perfluoronaphthalene (C10F8): theory against experiment

Volume
- calculated, r2SCAN+D4: 12.01 Å³/atom
- calculated, rVV10: 11.98 Å³/atom
- calculated, r2SCAN+D3(BJ): 12.01 Å³/atom
- calculated, DFT-LDA: 11.1 Å³/atom
- calculated, r2SCAN+D3(BJ)-ATM: 12.11 Å³/atom
- calculated, PET-OMat-S+D3(BJ) (machine-learned potential): 13.07 Å³/atom
- calculated, PBEsol+D3(BJ): 11.17 Å³/atom
- calculated, HSE06+D3: 12.43 Å³/atom
- calculated, HSE06+D3(BJ): 12.78 Å³/atom
- calculated, PET-MAD-S 1.6+D3(BJ) (machine-learned potential): 12.04 Å³/atom
- calculated, vdW-DF3-opt2: 11.84 Å³/atom
- experiment: 11.76 Å³/atom (100 K, diffraction)